formula & space group & case & method & remark & theoretical VBM–CBM gap [eV] & experimental value \\
\hline
NbO$_{10}$Ta$_2$V & Pm, monoclinic & - & r²SCAN & - & 1.71 & - \\
silicon (Si) & C2/m, monoclinic & (001)-oriented surface, 11.1 Å film, hydrogen-capped & GGA-PBEsol & - & 1.09 & bulk Si (diamond structure, Fd-3m): band gap = 1.1 eV (0 K) \\
HfMoCN & P3m1 & (11-20) surface, 6.0 Å film & GGA-PBE & - & 0.00 & - \\
ordered Sn$_{0.5}$Si$_{0.5}$O$_2$ & I4$_1$md, tetragonal & - & LDA & - & 2.05 & - \\
aluminum niobate (AlNbO$_4$) & P2$_1$, monoclinic & (100)-oriented surface, 14.6 Å film & HSE & - & 4.02 & - \\
antipolar orthorhombic hafnium oxide & - & (001)-oriented surface, 15.1 Å film & GGA-PBE & - & 3.37 & bulk HfO2 (phase not stated): band gap = 5.6 eV \\
Bi$_2$GeTe$_4$ & R$\bar{3}$m, rhombohedral & - & vdW-DF-cx & - & 0.51 & band gap = 0.23 eV \\
AlW$_2$ & Fmmm, orthorhombic & (001)-oriented surface, 6.5 Å film & r²SCAN & - & 0.00 & - \\
SnSi2CGe2 & P3m1 & (11-20) surface, 7.6 Å film & GGA-PBEsol & - & 0.00 & - \\
ordered Si$_{0.5}$Ge$_{0.5}$ & P3m1, trigonal & (11$\bar{2}$0)-oriented surface, 7.9 Å film, hydrogen-capped & LDA & - & 1.20 & Si0.5Ge0.5 (alloy, amorphous): optical gap = 1.45 eV (film, hydrogenated a-Si,Ge:H, about 50 at.% Ge, glow discharge, Tauc plot) \\
ordered Hf$_{0.25}$Ti$_{0.75}$ & Imm2, orthorhombic & (100)-oriented surface, 7.5 Å film & GGA-PBE & - & 0.00 & - \\
MnP-type nickel germanide & - & (010)-oriented surface, 6.9 Å film & GGA-PBE & - & 0.00 & - \\
FeSeTe & Pmn2$_1$, orthorhombic & (100)-oriented surface, 5.6 Å film & GGA-PBEsol & doubtful & 0.00 & - \\
LaIr2Si2 & P4/nmm & - & GGA-PBEsol & - & 0.00 & band gap = 0 eV (a metal, no gap) \\
ordered Mg$_{0.5}$Hg$_{0.5}$Se & R3m, rhombohedral & - & r2SCAN+D3(BJ) & - & 0.64 & - \\
In$_4$SSe$_2$Te & Cm, monoclinic & - & HSE06@PBE & - & 0.82 & - \\
ordered Ga$_{1.5}$In$_{0.5}$O$_3$ & P1, triclinic & - & HSE06@PBE & - & 3.24 & Ga1.5In0.5O3 (alloy): band gap = 4.55 eV (PLD film) \\
wurtzite zinc selenide & - & (10$\bar{1}$0)-oriented surface, 7.0 Å film & GGA-PBE & - & 1.82 & bulk ZnSe (P63mc): band gap = 2.87 eV (single crystal, 15 K, optical transmission) \\
MoSi$_6$W$_2$ & C222, orthorhombic & - & HSE & - & 0.37 & - \\
ordered AlP$_{0.5}$Sb$_{0.5}$ & R3m, rhombohedral & (11$\bar{2}$0)-oriented surface, 6.2 Å film & LDA & doubtful: the gap is so narrow that the bands may be crossed or inverted & 0.04 & - \\
BInP$_2$ & R3m, rhombohedral & (11$\bar{2}$0)-oriented surface, 3.6 Å film & LDA & - & 1.13 & - \\
ε-molybdenum trioxide & - & - & vdW-DF-cx & - & 1.65 & MoO3 (Pnma): optical gap = 3.05 eV (approximate) \\
BaHfO$_6$SrTi & I$\bar{4}$, tetragonal & - & GGA-PBEsol & - & 2.51 & - \\
tantalum pentoxide (Ta$_2$O$_5$) & Cmmm, orthorhombic & (010)-oriented surface, 6.5 Å film & HSE06@PBE & - & 3.83 & bulk Ta2O5 (phase not stated): band gap = 3.9 eV \\